{"compound": "Pt2Ag5Au5", "space_group": "No. 47", "method": "r2SCAN", "density of states within about 0.4 eV of the Fermi level [states/eV per atom]": 0.342}
{"compound": "MnPt5Co6", "space_group": "Cmmm", "method": "r2SCAN", "density of states within about 0.4 eV of the Fermi level [states/eV per atom]": 0.918, "spin polarisation near the Fermi level [%]": -62.67, "largest spin moment on one atom [μB]": 3.583}
{"compound": "MgZrIrCo", "space_group": "No. 216", "method": "MS2", "density of states within about 0.4 eV of the Fermi level [states/eV per atom]": 0.374}
{"compound": "Bi3RuSc2O9", "space_group": "No. 164", "method": "GAM", "density of states within about 0.4 eV of the Fermi level [states/eV per atom]": 0.303, "spin polarisation near the Fermi level [%]": -64.97, "largest spin moment on one atom [μB]": 1.076}
{"compound": "Ta3WTi2C6", "space_group": "P-3m1", "system": "+1% uniaxial strain along [11-20]", "method": "WC", "density of states within about 0.4 eV of the Fermi level [states/eV per atom]": 0.335}
{"compound": "TaNbVWTe8", "space_group": "No. 8", "system": "+4.5% biaxial strain parallel to (100), zero out-of-plane strain", "method": "r2SCAN", "density of states within about 0.4 eV of the Fermi level [states/eV per atom]": 0.424, "spin polarisation near the Fermi level [%]": 2.28, "largest spin moment on one atom [μB]": 1.863}
{"compound": "TaW2ReS8", "space_group": "No. 8", "system": "uniaxial strain ε = +1% along [001]", "method": "rev-vdW-DF2", "density of states within about 0.4 eV of the Fermi level [states/eV per atom]": 0.373, "energy relative to the unstrained cell [meV/atom]": 1.014, "uniaxial stress, positive in tension [GPa]": 1.907}
{"compound": "Nb2WMoSe8", "space_group": "Pmm2", "system": "+1.5% uniaxial strain along [100]", "method": "rev-vdW-DF2", "density of states within about 0.4 eV of the Fermi level [states/eV per atom]": 0.432, "energy relative to the unstrained cell [meV/atom]": 1.803, "uniaxial stress, positive in tension [GPa]": 1.988}
{"compound": "MoNi9As2", "space_group": "P4/mmm", "system": "+2.4% biaxial strain in the (110) plane", "method": "r2SCAN", "density of states within about 0.4 eV of the Fermi level [states/eV per atom]": 1.001, "energy relative to the unstrained cell [meV/atom]": 12.01, "mean in-plane stress, positive in tension [GPa]": 7.238}
{"compound": "Ti3S5", "space_group": "No. 15", "method": "GFN1-xTB (tight binding)", "density of states within about 0.4 eV of the Fermi level [states/eV per atom]": 2.339}
{"compound": "HfZrMoS6", "space_group": "No. 162", "method": "vdW-DF-cx", "density of states within about 0.4 eV of the Fermi level [states/eV per atom]": 0.422}
{"compound": "AgAuAl", "space_group": "No. 65", "method": "LDA", "density of states within about 0.4 eV of the Fermi level [states/eV per atom]": 0.243}
{"compound": "Co3AsO8", "space_group": "R-3m", "system": "at 20 GPa", "method": "revTPSS", "density of states within about 0.4 eV of the Fermi level [states/eV per atom]": 0.551, "spin polarisation near the Fermi level [%]": -76.36, "largest spin moment on one atom [μB]": 0.525}
{"compound": "TaMnIr2", "space_group": "Pmmm", "system": "at 4 GPa", "method": "PBEsol", "remark": "not the ground state", "density of states within about 0.4 eV of the Fermi level [states/eV per atom]": 0.819, "largest spin moment on one atom [μB]": 1.939}
{"compound": "TaNb3Pt8", "space_group": "No. 71", "method": "TM", "density of states within about 0.4 eV of the Fermi level [states/eV per atom]": 0.458}
{"compound": "TiAu4", "space_group": "No. 62", "system": "(001) biaxial strain, ε = +1.5%", "method": "r²SCAN+SOC", "density of states within about 0.4 eV of the Fermi level [states/eV per atom]": 0.428}
{"compound": "Pt3PdTe8", "space_group": "No. 166", "method": "rMS-RPBEl", "density of states within about 0.4 eV of the Fermi level [states/eV per atom]": 0.361}
{"compound": "uranium diantimonide", "space_group": "No. 129", "system": "uniaxially strained by +1.5% along [110], zero transverse strain", "experiment": "unstrained USb2 (P4/nmm): ordered moment = 1.88 μB (for U)", "method": "HSE06", "density of states within about 0.4 eV of the Fermi level [states/eV per atom]": 0.326, "largest spin moment on one atom [μB]": 2.033}
{"compound": "tungsten diselenide", "space_group": "No. 205", "system": "at p = 8 GPa", "method": "rev-vdW-DF2", "density of states within about 0.4 eV of the Fermi level [states/eV per atom]": 1.094, "enthalpy relative to the P-6m2 structure [meV/atom]": 536.9}
{"compound": "WNbSeTe3", "space_group": "No. 156", "system": "strained +1.5% in shear between [1-100] and [11-20]", "method": "rev-vdW-DF2", "density of states within about 0.4 eV of the Fermi level [states/eV per atom]": 0.512, "energy relative to the unstrained cell [meV/atom]": 0.384, "shear stress [GPa]": 0.386}
{"compound": "TaW3Se8", "space_group": "P-6m2", "system": "+1% uniaxial strain along [11-20]", "method": "HSE06+D3(BJ)", "density of states within about 0.4 eV of the Fermi level [states/eV per atom]": 0.150}
{"compound": "Cu2CrSiSe4", "space_group": "No. 31", "method": "vdW-DF2", "density of states within about 0.4 eV of the Fermi level [states/eV per atom]": 0.362, "spin polarisation near the Fermi level [%]": 98.74, "largest spin moment on one atom [μB]": 3.576}
{"compound": "Y5Ti3N8", "space_group": "No. 166", "system": "uniaxial strain ε = +0.8% along [1-100]", "method": "N12", "density of states within about 0.4 eV of the Fermi level [states/eV per atom]": 0.284, "energy relative to the unstrained cell [meV/atom]": 0.734, "uniaxial stress, positive in tension [GPa]": 2.619}
{"compound": "La3Pt2O7", "space_group": "I4/mmm", "method": "HSE06", "density of states within about 0.4 eV of the Fermi level [states/eV per atom]": 0.095}
{"compound": "Zr4HfAlN6", "space_group": "No. 12", "system": "(001) biaxial strain, ε = +1%", "method": "r²SCAN+SOC", "density of states within about 0.4 eV of the Fermi level [states/eV per atom]": 0.255}
{"compound": "RuPN", "space_group": "Pmn21", "system": "Pm order", "method": "N12", "density of states within about 0.4 eV of the Fermi level [states/eV per atom]": 0.210}
{"compound": "ZrCd2", "space_group": "No. 141", "system": "(001) biaxial strain, ε = -2.25%", "method": "r2SCAN", "density of states within about 0.4 eV of the Fermi level [states/eV per atom]": 0.837, "energy relative to the unstrained cell [meV/atom]": 6.850, "mean in-plane stress, positive in tension [GPa]": -2.280}
{"compound": "BaSr2RuSb2O6", "space_group": "No. 156", "method": "PBEsol", "density of states within about 0.4 eV of the Fermi level [states/eV per atom]": 0.373}
{"compound": "Pt4Ni5", "space_group": "No. 12", "system": "NM calculation", "method": "PBEsol", "density of states within about 0.4 eV of the Fermi level [states/eV per atom]": 1.907, "energy relative to the ferromagnetic start [meV per Ni atom]": 30.38}
{"compound": "PtNi7Ge4", "space_group": "No. 164", "method": "HSE06", "density of states within about 0.4 eV of the Fermi level [states/eV per atom]": 0.369}
{"compound": "MoPt4Se10", "space_group": "No. 12", "method": "r²SCAN+rVV10", "density of states within about 0.4 eV of the Fermi level [states/eV per atom]": 0.227, "spin polarisation near the Fermi level [%]": 46.10, "largest spin moment on one atom [μB]": 2.004}
{"compound": "TiW2AlC2", "space_group": "No. 194", "method": "PBEsol", "density of states within about 0.4 eV of the Fermi level [states/eV per atom]": 0.408}